Computed values

the MoPb₂ (0001) surface (#180) (7.6 Å film) was studied in DFT (PBEsol), where its vacuum work function equals 3.8 eV.
the Ru₂Rh (001) surface (#15) (6.4 Å film) was studied in DFT-LDA, where its vacuum work function equals 5.4 eV.
A (101̄0)-oriented film of ZrS (about 12 Å thick, with N for the outermost S) was studied in HSE06 hybrid DFT (remark: doubtful: this k-mesh is coarse for a metal), where its vacuum work function equals 2.6 eV.
Within AM05, the NbReSi (101̄0) surface (#189) (6.0 Å film) is found to have a vacuum work function of 4.2 eV.
Within PBE+D3(BJ), the InBi (101̄0) surface (#194) (14.4 Å film) is found to have a vacuum work function of 4.0 eV.
the FeCo₃ (111) surface (#221) (8.0 Å film) was studied in vdW-DF-cx, where its vacuum work function equals 4.9 eV.
Within DFT (PBEsol), the HfMoFe₂Sb₂ (112̄0) surface (#160) (6.3 Å film) (remark: doubtful) is found to have a vacuum work function of 4.2 eV.
When In (I4/mmm) is measured, the work function is 4.12 eV. the bcc In (110) surface (16.2 Å film) was studied in DFT (PBEsol), where its vacuum work function equals 4.0 eV.
Within DFT (PBE), the Ti₃Pb (0001) surface (#194) (9.5 Å film) is found to have a vacuum work function of 4.3 eV.
the ordered PdGe₀.₅Si₀.₅ (010) surface (#11) (3.5 Å film) was studied in DFT (PBEsol), where its vacuum work function equals 4.6 eV.
Within r2SCAN meta-GGA, the WMoN (110) surface (#109) (6.0 Å film) is found to have a vacuum work function of 4.2 eV.
Within revPBE, the (001) surface of orthorhombic NiGe (Pnma) (5.7 Å film) is found to have a vacuum work function of 4.2 eV.